DFT results

## rhombohedral ordered Y₂CSe₀.₅S₀.₅ (R3m), (1+1) SL
SCAN results
remark: doubtful
directionally averaged hole effective mass (harmonic mean): 0.653 m0

## tetragonal Sr₂MgZnN (P4/mmm)
HSE12 results
calculated bandgap energy: 0.00 eV

## orthorhombic Ta₄ReWMnCr (Pmm2), (3+3) SL
PET-OMat-S (machine-learned potential) results
formation enthalpy: -0.20 eV per atom

## MnCuCo4Sn2 (P4/mmm), 2 + 2 superlattice
HSE results
remark: doubtful: it relaxed to a cell whose proportions differ from the given one's by over 8%
cell volume per atom: 14.7 Å³ per atom

## hexagonal SrLiP (P6̄m2)
rMS-RPBEl results
cell volume per atom: 23.2 Å³ per atom

## trigonal ordered CrCoSi₀.₅Ge₀.₅ (P3̄m1), (4+4) SL
PET-OMat-S (machine-learned potential) results
formation enthalpy: -0.22 eV per atom

## tetragonal MgP₂ (I4₁22)
MACE-MPA-0 (machine-learned potential) results
formation enthalpy: -0.29 eV per atom

## orthorhombic ordered Ba₀.₅Sr₀.₅CaAg (Amm2), (1+1) SL
MACE-MPA-0 (machine-learned potential) results
arithmetic mean of the Voigt and Reuss shear moduli: 10.64 GPa
E_Hill: 27.13 GPa
ω_max(Γ) of the simulation cell: 157.9 1/cm
polycrystalline Poisson's ratio ν (Hill average): 0.275
longitudinal sound speed in the polycrystalline material: 2.941 km s⁻¹
shear sound speed (polycrystalline): 1.639 km s⁻¹

## Hf4InGaC2 (P-3m1), 3 + 3 superlattice
r²SCAN results
formation enthalpy: -0.83 eV per atom

## orthorhombic CaMgSn₂O₆ (Amm2), (1+1) SL
TASK results
calculated bandgap energy: 4.07 eV

## orthorhombic Pb₂CdSe₃ (Immm)
PET-OMAD-S (machine-learned potential) results
θD from the mean sound velocity: 179.1 K

## anti-ThCr2Si2-type Gd₂BiO₂
GGA-PBEsol results
lattice parameter a: 3.871 Å
c lattice constant: 13.49 Å
density: 9.127 g/cm^3
nearest-neighbor distance averaged over all atoms: 2.502 Å
average nearest-neighbor distance around Bi (CN = 20): 3.744 Å
experiment: a = 3.918 Å (powder)

## TaNbRu2Co2Al2 (P-4m2), 1 + 1 superlattice
MACE-MPA-0 (machine-learned potential) results
K0: 234 GPa

## C15 HfCr₂
GGA-PBEsol results
DOS near EF (about ±0.4 eV): 0.706 states/eV per atom
arithmetic mean of the Voigt and Reuss shear moduli: 71.55 GPa
E_Hill: 192.3 GPa
elastic tensor component C11: 297.1 GPa
elastic tensor component C12: 159.8 GPa
elastic tensor component C44: 73.54 GPa

## monoclinic CaZnP (C2/m)
HSE12 results
calculated bandgap energy: 1.40 eV

## orthorhombic TlRbLi₂TeSe (Pmm2), (3+3) SL
r2SCAN-L results
CBM effective mass: 0.49 m0